CoLi2Ba2O2Se2 (I4/mmm, tetragonal) / HSE / calculated electronic band gap: 0.00 eV
CaSrNI (P-3m1, trigonal), -0.5% biaxial strain in the (0001) plane / r²SCAN / (0001) out-of-plane strain: 0.249 %
In2SbGaAlAs5 (Cm, monoclinic), +1.5% uniaxial strain along [001] / r²SCAN / longest Al–neighbour distance in the first coordination sphere: 2.518 Å / average lateral strain: -0.550 %
HfCoCuSi2 (I-4m2) / TM / density of states within about 0.2 eV of the Fermi energy: 0.651 states/eV per atom
MgZrSi (P-6m2, hexagonal) / HISS / lowest zone-centre optic mode frequency (negative when imaginary): 72.98 cm-1
EuSi2 (P6/mmm, hexagonal) / PBEsol+SOC (remark: not the ground state) / density of states within about 0.2 eV of the Fermi energy: 0.987 states/eV per atom / largest local magnetic moment (spin contribution): 6.389 μ_B / magnitude of the largest atomic orbital magnetic moment: 0.314 μ_B
In6P5As (Pmm2, orthorhombic) / PET-OMAD-S (machine-learned potential) / G_Hill: 30.32 GPa / Young's modulus (Voigt–Reuss–Hill average): 78.37 GPa / Poisson's ratio from the Hill-averaged bulk and shear moduli: 0.292 / empirically estimated Vickers hardness: 4.579 GPa / vL (polycrystal): 4.584 km/s / vt (polycrystal): 2.484 km/s
CuCdLaCa (F-43m, cubic) / DFT-LDA / atomic volume: 24.1 Å³ per atom
Ta3Mo2Rh (P4/mmm) / PET-OMAD-S (machine-learned potential) (remark: without LO-TO splitting) / highest optical phonon frequency at Γ: 244 cm-1
Fe4RuTa (F-43m, cubic) / MACE-MPA-0 (machine-learned potential) / lowest zone-centre optic mode frequency (negative when imaginary): 97.71 cm-1
Si2STe2Se (Cm, monoclinic) / GW (G₀W₀@r2SCAN) / calculated electronic band gap: 2.37 eV
ScBrI2 (C2/m, monoclinic) / rVV10 / conduction-band effective mass: 0.97 m₀
Sn2GeSi5 (P3m1, trigonal), -1.6% biaxial strain in the (0001) plane / GGA-PBEsol / E_strain: 6.275 meV per atom / mean in-plane stress (negative in compression): -2.671 GPa
Cu2Sc (P6/mmm, hexagonal) / r2SCAN-L / E_f: -0.19 eV per atom
BiO2 (C2/c, monoclinic) / GGA-PBEsol / atomic volume: 14.1 Å³ per atom [experimental value: volume = 13.98 Å³/atom (diffraction)]
MoTa3 (Immm, orthorhombic), on the lattice of Zr3Mo / r²SCAN / mean distance to the closest neighbouring atom: 2.921 Å / average Ta-site bond length (first coordination sphere): 3.147 Å